beta-GaS, [1-100]–[0001] shear strain: +1.2% by GW (G0W0 from HSE06) => calculated band gap 3.0 eV; vs experimental value: unstrained GaS (beta polytype, hexagonal, P63/mmc): band gap = 2.53 eV (300 K, photomodulated reflectance)
cubic Ca2Sn (space group Fm-3m) by DFT-HSE06 => calculated band gap 1.1 eV; vs experimental value: Ca2Sn (Pnma): band gap = 0.9 eV (298 K, from conductivity slope or optical absorption edge, not stated which)